Ca1 In2 (P6₃/mmc), -1.2% biaxial strain in the (0001) plane | GGA-PBEsol | density of states within about 0.2 eV of the Fermi energy 0.149 states/eV per atom | strain-induced change in total energy 3.394 meV atom⁻¹ | mean in-plane stress σ_∥ (positive = tensile) -1.578 GPa
Mo1 S2 Se2 W1 (P6̄m2), +1% uniaxial strain along [1-100] | LDA | calculated VBM–CBM gap 0.44 eV [experiment: Mo1 S2 Se2 W1 (alloy, P63/mmc): optical gap = 1.74 eV (nanostructure, UV-Vis absorbance)]
C1 Rh3 Sc1 (Pm3̄m) | r²SCAN | min. optical phonon freq. at Γ (imag. as negative) 119.8 cm-1
B2 RhIn | GGA-PBEsol | bulk modulus B 175 GPa
NiCO3 (R-3c) | GGA-PBEsol | atomic volume 8.7 Å^3/atom [experiment: volume = 8.98 Å³/atom (diffraction)]
Al3 N7 Sc2 Y2 (R3̄m) | GGA-PBEsol (remark: doubtful: the gap is so narrow that the bands may be inverted) | effective mass of electrons 0.30 m_0
TaNb2WC4 (Pmm2), +4.5% biaxial strain in the (001) plane, other dimensions held | GGA-PBEsol | nearest-neighbor distance averaged over all atoms 2.287 Å | minimum distance from C to its nearest neighbors 2.222 Å | largest C–ligand distance in the first coordination shell 2.331 Å
N5 Nb2 Ti2 Zr1 (R3m), -3.6% uniaxial strain along [0001], other dimensions held | GGA-PBEsol | calculated VBM–CBM gap 0.00 eV
CuTe2Cl, sheet | GGA-PBEsol | unit-cell parameter a 5.066 Å | cell length b 7.960 Å | nearest-neighbor distance averaged over all atoms 2.404 Å | thickness d from the bottommost to the topmost atom 2.797 Å
beta-Ge3N4 (P63/m), +2.4% biaxial strain in the (0001) plane | GGA-PBEsol | atomic volume 13.0 Å^3/atom
C1 N1 Zr2 (C2/m) | vdW-DF-cx | calculated VBM–CBM gap 0.00 eV
Al3 Ru1 Ta4 (Im3̄m) | PET-OMat-S (machine-learned potential) | formation energy per atom 0.03 eV per atom
Ba2 O6 Pb1 Zr1 (Fm3̄m), -2% biaxial strain in the (001) plane | PET-OMat-S (machine-learned potential) | atomic volume 15.3 Å^3/atom
C (R3̄m), +1% uniaxial strain along [11-20], other dimensions held | rVV10 | calculated VBM–CBM gap 0.00 eV [experiment: unstrained C (diamond, Fd-3m): band gap = 5.33 eV]
Ba2 Fe1 O6 Ta1 (P4/mmm) | RPBE (remark: doubtful: it includes the strain energy of another functional's geometry) | formation energy per atom -2.35 eV per atom
Zn3S2Te (P3m1) | PET-OMat-S (machine-learned potential) | atomic volume 23.2 Å^3/atom